First-principles data

formula, symmetry, case, functional, remark, result, experiment
L12 VPt3, -, -1.5% biaxial strain in the (111) plane, DFT (PBE), -, calculated band gap 0.00 eV, -
wurtzite cadmium(II) selenide, "P6_3mc, #186", -, SevenNet-0 (machine-learned potential), without LO-TO splitting, top optical phonon 167 cm-1, -
MoSeTe, "Imm2, #44", Imm2 order with 65% unlike pairs, DFT-LDA, doubtful: it includes the strain energy of another functional's geometry, energy relative to the C2/m order -0.997 meV/atom, -
face-centered cubic nickel, -, -0.75% biaxial strain in the (111) plane, MACE-MPA-0 (machine-learned potential), -, volume 10.8 Å³/atom, "unstrained Ni (Fm-3m): volume 10.94 Å³/atom (293 K, diffraction)"